First-principles data

Within HSE06, palladium nickel silicide (PdNiSi) (P4/nmm) is found to have an atomic volume of 12.5 A^3/atom. TeO2 (C2) (-3% biaxial strain in the (100) plane) was studied in PBEsol (remark: doubtful: it relaxed to a cell whose proportions differ from the given one's by over 8%), where its atomic volume equals 14.6 A^3/atom. When unstrained TeO2 (P41212) is measured, the volume is 14.66 Å³/atom (diffraction). K2CdSnS4 (I-4) (at 2 GPa) was studied in PBEsol, where its atomic volume equals 25.9 A^3/atom. Ta3OsRu2Fe3Zn3 (Imm2) was studied in PET-OMat-S (machine-learned potential), where its atomic volume equals 14.1 A^3/atom. Within LDA, CdPtNiPb (F-43m) is found to have a B0 of 146 GPa. the Ba-Cu-Zn-Al compound BaCuZnAl (R3m) was studied in SevenNet-0 (machine-learned potential), where its atomic volume equals 24.4 A^3/atom. lanthanum iron antimonide (La3FeSb) (P4mm) was studied in HSE06 (remark: without LO-TO splitting), where its ω_max(Γ) equals 214 cm-1. Within PBEsol, Ba3SrBr4I4 (I4mm) is found to have a ΔHf of -2.19 eV per atom. Within PBEsol, LaIrPoO6 (P312) is found to have an atomic volume of 14.6 A^3/atom. Ga2SiS (I-42d) (+2% uniaxial strain along [100], other dimensions held) was studied in PET-OMat-S (machine-learned potential), where its energy relative to the unstrained structure equals 2.549 meV atom⁻¹ and its uniaxial stress σ (positive in tension) equals 1.820 GPa. Th2NPO (P3m1) was studied in SevenNet-0 (machine-learned potential), where its atomic volume equals 19.3 A^3/atom. Within optB88-vdW, strontium nickel silicide (SrNi2Si2) (I4/mmm) is found to have a ΔHf of -0.57 eV per atom.